Compound, Space group, System, experimental value, Theory, Remark, Result
yttrium lutetium oxide YLuO3, R-3c, -, -, vdW-DF2, -, effective mass of electrons 0.51 m_0
Au5HI4, I4/mmm, -, -, r2SCAN meta-GGA, doubtful: it includes the strain energy of another functional's geometry, E_f 0.0 eV per atom
strontium tin oxide SrSnO3, Imma, +1.5% biaxial strain in the (001) plane, unstrained SrSnO3 (Pnma): volume = 13.07 Å³/atom (diffraction), rigid-ion Morse (force field), -, cell volume per atom 14 Å3/atom
W2GeSiO8, I-4, -, -, DFT (PBEsol), -, density of electronic states g(E) within roughly 0.4 eV on either side of the Fermi level 0.414 states/eV per atom
hafnium zirconium selenide HfZr3Se8, Pmmm, -, -, DFT (PBEsol), -, cell volume per atom 23 Å3/atom
NiCu2Zn, P4/mmm, -, -, r2SCAN meta-GGA, -, density of electronic states g(E) within roughly 0.2 eV on either side of the Fermi level 0.269 states/eV per atom
cubic Sb2Pb2O7, -, -, a = 10.4 Å (diffraction), DFT (PBE), -, lattice parameter along the a axis 10.86 Å; density 7.990 g cm⁻³; average distance from each atom to its closest neighbor 2.134 Å; min. Pb–1NN distance 2.351 Å; maximum first-shell bond length around lead 2.351 Å
yttrium lutetium tantalum oxide Y5LuTa2O14, C2/m, on the lattice of LaY5Ta2O14, -, mBJ, doubtful, effective mass of electrons 1.90 m_0
bismuth selenide Bi2Se3, Pnma, at 6 GPa, Bi2Se3 (R-3m) at ambient pressure: hole mass = 0.12 m_e, DFT (PBEsol), doubtful, directional harmonic mean hole mass ⟨1/m_h*⟩⁻¹ 0.460 m_0
Y2CdSe4, P3m1, at 1.5 GPa, -, revTPSS, -, cell volume per atom 33 Å3/atom
Sr2ScTaO6, Amm2, +3.6% shear strain between [001] and [100], -, SevenNet-l3i5 (machine-learned potential), -, E_strain 3.616 meV atom⁻¹; shearing stress 2.344 GPa
Hf3Pt intermetallic, P63/mmc, at 2.5 GPa, -, DFT (PBEsol), -, cell volume per atom 19 Å3/atom
SbVSe4, P-6m2, -, -, DFT-LDA, -, magnetic moment 0.1 μB/atom
potassium thallium telluride KTlTe, Pnma, -, -, DFT (PBEsol), -, density 5.728 g cm⁻³; average distance from each atom to its closest neighbor 3.261 Å; lattice parameter along the a axis 7.383 Å; unit-cell parameter b 5.428 Å; lattice parameter c 10.74 Å; mean distance between the potassium site and the 4 closest atoms 3.454 Å
CdHgSe2, P4/mmm, -, -, LAK, -, density of electronic states g(E) within roughly 0.2 eV on either side of the Fermi level 0.285 states/eV per atom; mean Fermi speed 4.662 10⁵ m/s
Sn2Ge2SSe3, Pm, -, -, GW (G0W0 from PBE), -, "calculated direct gap E_g,dir 1.101 eV"
cubic PbTiO3, Pm-3m, -, "C11 = 234 GPa (cubic paraelectric, 783 K), C44 = 62 GPa (cubic paraelectric, 783 K); PbTiO3 (P4mm): Young's modulus = 81 GPa (298 K)", r2SCAN meta-GGA, -, G_Hill 103.2 GPa; E_VRH 262.7 GPa; second-order elastic constant C11 319.9 GPa; second-order elastic constant C12 129.2 GPa; second-order elastic constant C44 108.8 GPa
NbSiC2, R3m, -, -, PET-MAD-S 1.6 (machine-learned potential), -, incompressibility 198 GPa
Ti4Co7Ge3Si3, R3m, -, -, r2SCAN meta-GGA, -, E_f -0.6 eV per atom
potassium lanthanum tin oxide KLaSn2O6, P4/mmm, -, -, DFT (PBE), -, incompressibility 141 GPa
SbTaF8, P2/m, -, -, PBE+D3(BJ), -, calculated energy band gap 2.4 eV
MgPd6Au intermetallic, P4/mmm, +3% biaxial strain in the (110) plane, -, DFT (PBEsol), -, cell volume per atom 16 Å3/atom
calcium palladium oxide Ca4PdO6, R-3c, -, -, MACE-MPA-0 (machine-learned potential), -, cell volume per atom 13 Å3/atom
yttrium scandium indium nitride Y6ScInN8, P2/m, +0.5% biaxial strain in the (001) plane, -, DFT (PBE), -, maximum first-shell bond length around nitrogen 2.464 Å; out-of-plane strain ε_⊥ for the (001) orientation -0.247 %
cubic perovskite KMgF3, Pm-3m, -, -, PBE0@PBE, -, calculated energy band gap 10.0 eV
lithium gold chloride LiAuCl2, R-3m, -, -, DFT (PBE), -, calculated energy band gap 0.9 eV
cubic perovskite SrTiO3, -, +2.4% biaxial strain in the (110) plane, unstrained SrTiO3 (Pm-3m): volume = 11.91 Å³/atom (diffraction), DFT (PBEsol), -, cell volume per atom 12 Å3/atom
indium gallium antimonide In2GaSb3, I-4m2, -, -, DFT-LDA, -, E_f -0.1 eV per atom
Li8ZrO6, R-3, at 9 GPa, -, WC, -, calculated energy band gap 5.1 eV
Sn, Imma, -, -, DFT (PBE), -, density of electronic states g(E) within roughly 0.4 eV on either side of the Fermi level 0.470 states/eV per atom
IrAl intermetallic, Pm-3m, on the lattice of CoAl, -, LDA (VWN), -, density of electronic states g(E) within roughly 0.2 eV on either side of the Fermi level 0.153 states/eV per atom; mean Fermi speed 4.798 10⁵ m/s
technetium nitride TcN, P63/mmc, -, -, DFT (PBEsol), -, cell volume per atom 9 Å3/atom